Calculated properties

With DFT-r2SCAN, we obtain for Mo2C (P-31m) a DOS within ~0.2 eV of E_F of 0.624 states/eV per atom. Experiment gives CoAl (Pm-3m) a Debye temperature of 630 K (calorimetric, adiabatic low-temperature calorimetry). With DFT-PBEsol, we obtain for beta-CoAl an elastic constant C44 of 152.8 GPa, a ν_H of 0.246, a v_L (polycrystal) of 7.458 km s⁻¹, an aggregate shear-wave velocity V_S of 4.330 km s⁻¹ and a Θ_D (elastic) of 638.5 K. Calculations on HgSnSe (P4/nmm) with PET-OMat-S (machine-learned potential) (remark: doubtful: it relaxed to a cell whose proportions differ from the given one's by over 8%) yield a softest optical mode frequency at q = 0 (negative if unstable) of -36.70 1/cm. With DFT-HSE06, we obtain for MgY₂HfO₆ (R3, rhombohedral) a calculated E_g of 6.5 eV.